{"compound": "Ga2O3", "space_group": "Ia-3, cubic", "method": "WC", "computed widest gap near the Fermi level [eV]": 2.577, "computed gap between filled and empty levels [eV]": 2.577, "observed": "Ga2O3 (β, monoclinic): band gap 4.6 eV (direct, approximate)"}
{"compound": "zinc-blende CdS", "space_group": "F-43m", "system": "neutral S vacancy, 32-atom cell", "method": "AM05", "computed widest gap near the Fermi level [eV]": 1.934, "computed gap between filled and empty levels [eV]": 1.934, "observed": "undoped CdS (sphalerite, F-43m): band gap 2.42 eV (298 K)"}
{"compound": "GaAlAs2", "space_group": "P1", "method": "HSEsol", "computed widest gap near the Fermi level [eV]": 1.828, "computed gap between filled and empty levels [eV]": 1.828}
{"compound": "SnS2", "space_group": "I41/amd, tetragonal", "system": "As(S) defect, substitution level 1/16", "method": "PBEsol", "computed widest gap near the Fermi level [eV]": 0.295, "computed gap between filled and empty levels [eV]": 0.000, "observed": "undoped SnS2 (2H, P-3m1): band gap 2.2 eV (indirect)"}
{"compound": "Ba2OI2", "space_group": "Ibam", "system": "Se substituting for I, 12.5% Se", "method": "HSE06@PBE", "computed widest gap near the Fermi level [eV]": 2.210, "computed gap between filled and empty levels [eV]": 1.640, "net spin moment of the cell [μB]": 1, "largest spin moment on one atom [μB]": 0.290}
{"compound": "ordered Sc0.8Al0.2N", "space_group": "R-3m, rhombohedral", "method": "MS2", "computed widest gap near the Fermi level [eV]": 0.440, "computed gap between filled and empty levels [eV]": 0.440}
{"compound": "SnGe3Si2N8", "space_group": "Pm, monoclinic", "system": "V(N) (q = 0) defect (site 8 of 8), 28 atoms/cell", "method": "LDA", "computed widest gap near the Fermi level [eV]": 1.168, "computed gap between filled and empty levels [eV]": 0.000}
{"compound": "Pt3SSe5", "system": "neutral Pt vacancy (next to 2 S and 4 Se) in a sheet, 27-atom cell", "method": "LDA", "computed widest gap near the Fermi level [eV]": 0.323, "computed gap between filled and empty levels [eV]": 0.323}
{"compound": "zinc-blende GaP", "space_group": "F-43m", "method": "r2SCAN", "computed widest gap near the Fermi level [eV]": 1.941, "computed gap between filled and empty levels [eV]": 1.941, "observed": "band gap 2.3 eV (zincblende, 300 K)"}
{"compound": "ordered Cd0.5Zn0.5Te", "space_group": "P1, triclinic", "system": "V(Te) (q = 0) defect (site 4 of 4), 32 atoms/cell", "method": "B3LYP", "computed widest gap near the Fermi level [eV]": 2.387, "computed gap between filled and empty levels [eV]": 2.387}
{"compound": "delafossite AgGaO2", "space_group": "R-3m, rhombohedral", "method": "PBE0@PBE", "computed widest gap near the Fermi level [eV]": 2.602, "computed gap between filled and empty levels [eV]": 2.602, "observed": "optical gap 2.38 eV (optical onset)"}
{"compound": "SnSSe", "space_group": "P3m1, trigonal", "system": "P(Se) defect (site 2 of 3), substitution level 1/12", "method": "PBEsol0", "remark": "doubtful", "computed widest gap near the Fermi level [eV]": 0.645, "net spin moment of the cell [μB]": 1, "observed": "SnSSe (alloy, P-3m1): band gap 1.59 eV (nanostructure, diffuse reflectance)"}
{"compound": "Ga4P3As", "space_group": "Amm2", "method": "PBEsol0", "computed widest gap near the Fermi level [eV]": 2.614, "computed gap between filled and empty levels [eV]": 2.614, "observed": "GaP0.75As0.25 (alloy, F-43m): band gap 2.12 eV (300 K, indirect, single-crystal epitaxial film, optical measurement)"}
{"compound": "baddeleyite-type HfO2", "system": "O(i) (q = 0) defect, 24 atoms/cell", "method": "HSE06@PBE", "computed widest gap near the Fermi level [eV]": 5.635, "computed gap between filled and empty levels [eV]": 5.635, "observed": "undoped HfO2 (monoclinic, P21/c): band gap 5.8 eV"}
{"compound": "ordered ZnSe0.5Te0.5", "space_group": "R3m, rhombohedral", "system": "Bi(Se) defect, substitution level 1/7", "method": "PBEsol", "computed widest gap near the Fermi level [eV]": 0.573, "computed gap between filled and empty levels [eV]": 0.000, "observed": "undoped ZnSe0.5Te0.5 (alloy, F-43m): band gap 2.3 eV"}
{"compound": "MgZn2O3", "space_group": "R3, rhombohedral", "system": "Cl(O) defect (site 3 of 4), x_Cl = 16.7%", "method": "mBJ", "computed widest gap near the Fermi level [eV]": 2.914, "computed gap between filled and empty levels [eV]": 0.000, "observed": "MgZn2O3 (alloy, P63mc): band gap 3.99 eV (film, optical transmission)"}
{"compound": "Cu2ScGaO4", "space_group": "P-3m1", "method": "r2SCAN0", "computed widest gap near the Fermi level [eV]": 3.377, "computed gap between filled and empty levels [eV]": 3.377}
{"compound": "Ni4TiGeO8", "space_group": "F-43m", "method": "r2SCAN+rVV10", "remark": "not the ground state", "computed widest gap near the Fermi level [eV]": 1.952, "computed gap between filled and empty levels [eV]": 1.952}
{"compound": "NaY2CuS4", "space_group": "Cmcm, orthorhombic", "method": "HSEsol", "computed widest gap near the Fermi level [eV]": 1.784, "computed gap between filled and empty levels [eV]": 1.784}
{"compound": "Pb4CdS4Se", "space_group": "Cm, monoclinic", "method": "PBE", "computed widest gap near the Fermi level [eV]": 0.765, "computed gap between filled and empty levels [eV]": 0.765}
{"compound": "SnZnSe2", "space_group": "R3m, rhombohedral", "method": "PBEsol+D3(BJ)", "computed widest gap near the Fermi level [eV]": 0.457, "computed gap between filled and empty levels [eV]": 0.457}
{"compound": "Zr2Rh2BiSb", "space_group": "R3m, rhombohedral", "system": "Pb(Bi) defect, substitution level 1/4", "method": "LDA", "computed widest gap near the Fermi level [eV]": 0.987, "computed gap between filled and empty levels [eV]": 0.000}
{"compound": "Ta3NbO10", "space_group": "Pm", "method": "HSE06@PBE", "computed widest gap near the Fermi level [eV]": 3.741, "computed gap between filled and empty levels [eV]": 3.741}
{"compound": "CdZn2S3", "space_group": "I-4m2, tetragonal", "method": "PBE+D3", "computed widest gap near the Fermi level [eV]": 1.869, "computed gap between filled and empty levels [eV]": 1.869}
{"compound": "ordered Hf0.5Zr0.5O2", "space_group": "P-421m, tetragonal", "system": "V(Zr) (q = 0) defect, 24 atoms/cell", "method": "HSE06", "computed widest gap near the Fermi level [eV]": 2.474, "computed gap between filled and empty levels [eV]": 0.404, "net spin moment of the cell [μB]": 4, "largest spin moment on one atom [μB]": 1.072}
{"compound": "Ba2CoO4", "space_group": "Pnma", "method": "r2SCANh", "remark": "not the ground state", "computed widest gap near the Fermi level [eV]": 2.280, "computed gap between filled and empty levels [eV]": 2.280, "largest spin moment on one atom [μB]": 3.139, "observed": "Ba2CoO4 (monoclinic, P21/c): ordered moment 2.69 μB (single crystal, for Co, 5 K, single-crystal neutron diffraction)"}
{"compound": "Sn3GeSi2N8", "space_group": "Pm, monoclinic", "method": "HSE06", "computed widest gap near the Fermi level [eV]": 2.495, "computed gap between filled and empty levels [eV]": 2.495}
{"compound": "monoclinic Li2MnO3", "system": "Pt(Li) defect (site 2 of 3), substitution level 1/12", "method": "revPBE", "computed widest gap near the Fermi level [eV]": 0.879, "computed gap between filled and empty levels [eV]": 0.067, "observed": "undoped Li2MnO3 (C2/m): band gap 2.17 eV (powder, diffuse reflectance)"}
{"compound": "ordered Ga0.75Al0.25N", "space_group": "Pm, monoclinic", "system": "O(i) (q = 0) defect, 32 atoms/cell", "method": "HSE06@PBE", "computed widest gap near the Fermi level [eV]": 3.834, "computed gap between filled and empty levels [eV]": 3.834, "observed": "Ga0.75Al0.25N (alloy): optical gap 4.2 eV (film, nanostructure, 10 K, approximate absorption edge, waveguide layer in GaN quantum dot heterostructure, photoluminescence excitation)"}
{"compound": "ordered GaSe0.5S0.5", "system": "isolated sheet", "method": "PBEsol", "computed widest gap near the Fermi level [eV]": 2.287, "computed gap between filled and empty levels [eV]": 2.287}
{"compound": "ordered Sc0.5In0.5N", "space_group": "P2/m, monoclinic", "system": "V(In) (q = 0) defect (site 2 of 2), 24 atoms/cell", "method": "r2SCAN", "computed widest gap near the Fermi level [eV]": 2.046, "computed gap between filled and empty levels [eV]": 0.000}
{"compound": "WSSe", "system": "V(S) (q = 0) defect in a sheet, 36 atoms/cell", "method": "HSE06", "computed widest gap near the Fermi level [eV]": 1.888, "computed gap between filled and empty levels [eV]": 1.888}